Crystal  Space group  Theory  Remark  Result  measured
Cs2HgSn3Se8  P212121  BEEF-vdW  -  cell parameter a 8.228 angstrom; length of lattice vector b 13.614 angstrom; lattice constant c 19.124 angstrom  a = 7.92, b = 12.666, c = 18.538 Å (293 K, diffraction, on the paper's own axes)
ZrGeO4  I41/a  SCAN  -  cell parameter a 4.874 angstrom; lattice constant c 10.588 angstrom  a = 4.871, c = 10.57 Å (scheelite)
hexagonal LiIO3  -  hybrid DFT (HSE06)  -  cell parameter a 5.490 angstrom; lattice constant c 5.211 angstrom  a = 5.481, c = 5.171 Å (α, single crystal)
Rb2CuCl4  Cmce, orthorhombic  revPBE+D3  -  cell parameter a 15.786 angstrom; length of lattice vector b 7.136 angstrom; lattice constant c 7.136 angstrom  a = 15.54 Å (295 K, neutron powder diffraction, on the paper's own axes)
Hg3Se2Br2  C2/m, monoclinic  BEEF-vdW  -  cell parameter a 18.902 angstrom; length of lattice vector b 9.734 angstrom; lattice constant c 10.014 angstrom; unit-cell angle β 90.47 °  a = 17.529, b = 9.408, c = 9.775 Å (on the paper's own axes)
CuF  F-43m, cubic  vdW-DF3-opt2  -  cell parameter a 4.819 angstrom  -
Na2In2SiS6  Cc, monoclinic  r2SCAN+D3  -  cell parameter a 12.014 angstrom; length of lattice vector b 7.736 angstrom; lattice constant c 12.205 angstrom; unit-cell angle β 108.67 °  -
C15 LaIr2  -  HSE06+D3  -  cell parameter a 7.561 angstrom  a = 7.686 Å (diffraction)
KSb  P21/c, monoclinic  PBE+D3  -  cell parameter a 7.097 angstrom; length of lattice vector b 6.926 angstrom; lattice constant c 13.257 angstrom; unit-cell angle β 115.24 °  a = 7.156, b = 6.917, c = 13.355 Å (diffraction, on the paper's own axes)
PbB4O7  Pmn21  PBE+D3  -  cell parameter a 10.883 angstrom; length of lattice vector b 4.473 angstrom; lattice constant c 4.264 angstrom  a = 10.86, b = 4.463, c = 4.251 Å (293 K, diffraction, on the paper's own axes)
Li3Al2  R-3m, rhombohedral  B3LYP  -  cell parameter a 4.451 angstrom; lattice constant c 14.264 angstrom  a = 4.508, c = 14.259 Å
SnGeS3  P21/c  BLYP  it relaxed far from the starting structure  cell parameter a 13.015 angstrom; length of lattice vector b 11.404 angstrom; lattice constant c 7.107 angstrom; unit-cell angle β 99.47 °  b = 10.22, c = 6.873 Å (on the paper's own axes)
Rh2Si  Pnma  hybrid DFT (HSE06)  -  cell parameter a 5.362 angstrom; length of lattice vector b 3.921 angstrom; lattice constant c 7.377 angstrom  a = 5.41, b = 3.93, c = 7.38 Å (X-ray diffraction, on the paper's own axes)
hexagonal Ce2O3  -  BEEF-vdW  -  cell parameter a 3.892 angstrom; lattice constant c 6.181 angstrom  a = 3.89, c = 6.059 Å (hexagonal A-type)
CuFeS2  I-42d  PBE+U  -  cell parameter a 5.255 angstrom; lattice constant c 11.077 angstrom  a = 5.25 Å (chalcopyrite)
AuI  P42/ncm, tetragonal  DFT (r2SCAN)  -  cell parameter a 4.381 angstrom; lattice constant c 14.412 angstrom  a = 4.35 Å (AuI type, tetragonal)
rock-salt ZrN  Fm-3m  optB88-vdW  -  cell parameter a 4.595 angstrom  a = 4.56 Å (cubic, 298 K)
claudetite I (As2O3)  -  PBE+D3  -  cell parameter a 4.543 angstrom; length of lattice vector b 12.858 angstrom; lattice constant c 6.763 angstrom; unit-cell angle β 127.09 °  a = 4.546, b = 13.001 Å (X-ray diffraction, on the paper's own axes)
K2Mo3O10  C2/c, monoclinic  r2SCANh  -  cell parameter a 13.996 angstrom; length of lattice vector b 7.927 angstrom; lattice constant c 8.880 angstrom; unit-cell angle β 98.97 °  -
Rb2TeI6  Fm-3m  r2SCAN0  -  cell parameter a 11.712 angstrom  -
Cu2CdSiS4  Pmn21  DFT-PBEsol  -  cell parameter a 7.543 angstrom; length of lattice vector b 6.391 angstrom; lattice constant c 6.190 angstrom  a = 7.609, b = 6.481, c = 6.249 Å (single crystal, 296 K, single-crystal XRD, on the paper's own axes)
Ba2BiInS5  Cmc21, orthorhombic  DFT-PBEsol  -  cell parameter a 4.145 angstrom; length of lattice vector b 18.183 angstrom; lattice constant c 12.670 angstrom  a = 4.253, b = 18.252, c = 12.685 Å (293 K, diffraction, on the paper's own axes)
type-IX clathrate Ba6Ge25  -  DFT-PBEsol  -  cell parameter a 14.495 angstrom  a = 14.563 Å (298 K, XRD)
tetragonal CsPb2Br5  -  DFT (LDA)  -  cell parameter a 8.260 angstrom; lattice constant c 14.540 angstrom  a = 8.476, c = 15.197 Å (powder XRD)
β-NbPt3  -  hybrid DFT (HSE06)  -  cell parameter a 4.877 angstrom; length of lattice vector b 5.548 angstrom; lattice constant c 9.306 angstrom; unit-cell angle β 100.74 °  b = 5.537 Å (on the paper's own axes)
BaSnS2  P21/c, monoclinic  optB88-vdW  -  cell parameter a 6.138 angstrom; length of lattice vector b 12.260 angstrom; lattice constant c 6.282 angstrom; unit-cell angle β 96.17 °  a = 6.092, b = 12.162, c = 6.246 Å (monoclinic, P21/c setting, powder XRD, on the paper's own axes)
barite (BaSO4)  -  DFT (r2SCAN)  -  cell parameter a 8.906 angstrom; length of lattice vector b 5.453 angstrom; lattice constant c 7.176 angstrom  a = 8.879, b = 5.454, c = 7.154 Å (diffraction, on the paper's own axes)
scheelite-type SrWO4  -  DFT-PBEsol  -  cell parameter a 5.409 angstrom; lattice constant c 11.844 angstrom  a = 5.41, c = 11.92 Å (H0_4 type)
YNiGe3  Cmmm, orthorhombic  revTPSS  -  cell parameter a 4.051 angstrom; length of lattice vector b 21.477 angstrom; lattice constant c 4.036 angstrom  a = 4.06, b = 21.529, c = 4.063 Å (SmNiGe3-type orthorhombic, powder XRD, on the paper's own axes)
RbCu2VS4  Ama2, orthorhombic  BLYP  -  cell parameter a 7.787 angstrom; length of lattice vector b 19.217 angstrom; lattice constant c 5.553 angstrom  a = 7.382, b = 18.187, c = 5.413 Å (293 K, diffraction, on the paper's own axes)
Nb  -  DFT-PBEsol  -  cell parameter a 3.271 angstrom  a = 3.302 Å
MoSi2-type OsAl2  -  rev-vdW-DF2  -  cell parameter a 3.174 angstrom; lattice constant c 8.307 angstrom  a = 3.162, c = 8.302 Å